DFT results

| crystal | space group | system | method | remark | cell volume per atom [Å^3/atom] | experimental value |
|---|---|---|---|---|---|---|
| Ti2WCu | P4/mmm, tetragonal | - | EAM (force field) | doubtful: it relaxed to a cell whose proportions differ from the given one's by over 8% | 15.8 | - |
| BaIn2P2 | P6_3/mmc, hexagonal | - | DFT (LDA) | - | 26.8 | BaIn2P2 (P21/m): volume 26.92 Å³/atom (90 K, diffraction) |
| TmZn2 | Imma | - | DFT (r2SCAN) | doubtful | 19.5 | volume 19.50 Å³/atom (diffraction) |
| TiNiCuAl | F-43m, cubic | - | r²SCAN+rVV10 | - | 12.8 | - |
| SrZn2F6 | C2/m, monoclinic | -1.2% biaxial strain parallel to (001) | DFT (r2SCAN) | - | 14.5 | - |
| AgGeP2 | I-42d, tetragonal | - | r²SCAN+SOC | - | 21.1 | - |
| CsMgAgTe2 | I-4m2, tetragonal | - | DFT (r2SCAN) | - | 34.0 | - |
| Y2Au2In | Cmmm | - | hybrid DFT (HSE06) | - | 23.6 | - |
| Zn2InPN4 | Pmn2_1, orthorhombic | - | DFT (PBEsol) | - | 11.4 | - |
| Mn2InAl | P4/mmm | - | SCAN+rVV10 | doubtful | 15.7 | - |
| Sc3AlO | Pmmm | - | DFT (r2SCAN) | - | 17.1 | - |
| SrO4 | P2/m, monoclinic | - | rVV10 | - | 14.9 | - |
| Sr2FeCuO6 | R-3, rhombohedral | - | DFT (PBEsol) | - | 11.0 | - |
| MgCdZnO3 | P-3m1, trigonal | - | vdW-DF2 | - | 11.7 | - |
| ScMoN3 | Ama2, orthorhombic | - | PET-MAD-S 1.6 (machine-learned potential) | - | 13.2 | - |
| W2ZnS4 | Fd-3m, cubic | - | PET-MAD-S 1.6 (machine-learned potential) | - | 17.8 | - |
| CaZnOS | P6_3mc, hexagonal | - | DFT (PBEsol) | - | 16.9 | - |
| Zr2PdAu | Fm-3m, cubic | - | DFT (r2SCAN) | - | 19.3 | - |
| In3Ga2P2Sb3 | R3m, rhombohedral | under uniaxial strain of +1% in the [0001] direction | hybrid DFT (HSE06) | - | 29.1 | - |
| W3Ir5 | Amm2, orthorhombic | - | MS-PBEl | - | 14.5 | - |
| TaNbV2N4 | Pmm2, orthorhombic | - | hybrid DFT (HSE06) | - | 9.6 | - |
| HfNbSi4C6 | Cm, monoclinic | - | hybrid DFT (HSE06) | - | 11.7 | - |
| Nb2Cu | P2_1/m, monoclinic | - | DFT (r2SCAN) | - | 15.8 | - |
| YRu2Ga2C | P4/mmm | - | DFT (r2SCAN) | - | 15.2 | - |